Simulation summary

| Formula | Symmetry | System | Method | Atomic volume [Å³/atom] | experiment |
|---|---|---|---|---|---|
| O3RuSr | No. 63 | pressure: 10 GPa | PBEsol | 11.3 | O3RuSr (Pnma) at ambient pressure: volume = 12.08 Å³/atom (diffraction) |
| Al6NbTa | No. 65 | - | MACE-MPA-0 (machine-learned potential) | 15.3 | - |
| Co4NiSi10 | No. 71 | +1.6% (001) biaxial strain | GFN1-xTB (tight binding) | 14.0 | - |
| WTiO4 | Cmmm | -0.75% biaxial strain in the (001) plane | PET-OMAD-S (machine-learned potential) | 10.6 | - |
| Heusler MnNi2Ge | Fm-3m | at 5 GPa | LDA | 11.1 | - |
| F2OSb2Sr2Ti2 | No. 139 | - | r2SCAN | 19.7 | - |
| FH2La | No. 191 | -0.8% [11-20] uniaxial strain | PBEsol | 17.0 | - |
| Sc2Y2AlN5 | R3m | at 5 GPa | PBEsol | 11.6 | - |
| SnC | P63mc | - | PET-MAD-S 1.6 (machine-learned potential) | 16.1 | - |
| W2TeO9 | P4/mmm | - | LAK | 13.7 | - |
| 8H-SZn | No. 186 | -0.8% (0001) biaxial strain | PET-OMAD-S (machine-learned potential) | 19.0 | unstrained SZn (8-layer polytype, P63mc): volume = 19.71 Å³/atom (diffraction) |
| AlB5P6 | Cm | - | PET-OMAD-S (machine-learned potential) | 12.8 | - |
| O2Sn | No. 137 | - | optB88-vdW | 12.2 | O2Sn (P42/mnm): volume = 11.92 Å³/atom (diffraction) |
| Ga3AlSb4 | Pmm2 | - | PET-MAD-S 1.6+D3(BJ) (machine-learned potential) | 28.6 | - |
| Se4TiZr | No. 115 | - | PBEsol | 21.9 | Se4TiZr (P2/m): volume = 23.13 Å³/atom (diffraction) |
| PbSi6Sn | No. 160 | - | PBE | 24.3 | - |
| Si2Sn | No. 139 | - | PBE | 19.8 | - |
| Co2NiSi6 | No. 139 | +2% [100] uniaxial strain | PBE | 13.0 | - |
| Al4AsP3 | No. 8 | +3.6% (001) biaxial strain | MACE-MPA-0 (machine-learned potential) | 22.0 | - |
| BaHg2As2 | I4/mmm | -2.4% uniaxial strain along [110] | WC | 24.8 | - |
| MnPtIn | P63/mmc | - | PET-OMat-S (machine-learned potential) | 17.5 | - |
| NaNiO4Sb | No. 74 | - | PBE+U | 12.8 | - |
| AlGaIn4Sb6 | No. 156 | -0.8% (0001) biaxial strain | PBE | 34.0 | - |
| AuGe8Hg | No. 21 | - | PBE | 20.5 | - |
| GeMgN2 | No. 166 | -2% (0001) biaxial strain | PBEsol | 9.1 | - |
| WMoTe4 | Cm | - | rev-vdW-DF2 | 25.8 | - |
| Mo5W | No. 10 | -1.5% [100] uniaxial strain | PET-OMat-S (machine-learned potential) | 15.8 | - |
| As2Hg2Sr | No. 164 | - | PBEsol | 25.5 | - |
| t-O2Zr | - | +2.4% (001) biaxial strain | PBEsol | 11.5 | unstrained O2Zr (P42/nmc): volume = 11.16 Å³/atom (diffraction) |
| Al2InN4Sc | No. 82 | -1.2% [001] uniaxial strain | r2SCAN | 12.5 | - |
| Al3La2LuS9 | No. 65 | pressure: 6 GPa | PBE | 19.1 | - |
| Cd3Ta | No. 221 | +0.5% (001) biaxial strain | PBE | 19.9 | - |